Simulation summary

* TiMnRh2 (P4/mmm), neutral Ti vacancy, 32-atom cell: r2SCAN density of states N(E) averaged over approximately EF ± 0.4 eV 0.380 states/eV per atom, spin polarization near the Fermi level 32.84 %, net spin magnetisation per cell 38.26 μ_B, largest on-site spin moment 4.157 μ_B
* hexagonal C40 TiSi2, Cd on the Si site (CdSi), 5.56% Cd: LDA density of states N(E) averaged over approximately EF ± 0.4 eV 0.519 states/eV per atom
* Co2B (I4/mmm, #139): HSE06 density of states N(E) averaged over approximately EF ± 0.4 eV 0.283 states/eV per atom, spin polarization near the Fermi level -43.92 %, largest on-site spin moment 1.252 μ_B; vs measured: Co2B (I4/mcm): ordered moment 0.764 μB (for Co, saturation magnetization)
* Mo4VGe3 (C2/c, #15), neutral Ge vacancy (Vac_Ge) (next to 2 Ge and 8 Mo), 32-atom cell: HSE06 density of states N(E) averaged over approximately EF ± 0.4 eV 0.512 states/eV per atom
* SnHgEuS4 (Ama2, #40): r2SCAN density of states N(E) averaged over approximately EF ± 0.4 eV 1.194 states/eV per atom, spin polarization near the Fermi level 93.09 %, largest on-site spin moment 6.877 μ_B
* Co2FeSi (Fm-3m): r2SCAN density of states N(E) averaged over approximately EF ± 0.4 eV 0.311 states/eV per atom, largest on-site spin moment 3.124 μ_B; vs measured: ordered moment 2.6 μB (L2_1 full Heusler, for Fe, 300 K, XMCD at L2)
* CoIrMn6 (P-6m2, #187), neutral Co antisite on the Mn site (CoMn) (site 2 of 2), 24-atom cell: HSE06 density of states N(E) averaged over approximately EF ± 0.4 eV 0.698 states/eV per atom
* Al2Pd (Fm-3m, #225), Hg on the Al site (HgAl), 1 in 32: HSE06 (remark: doubtful) density of states N(E) averaged over approximately EF ± 0.4 eV 0.292 states/eV per atom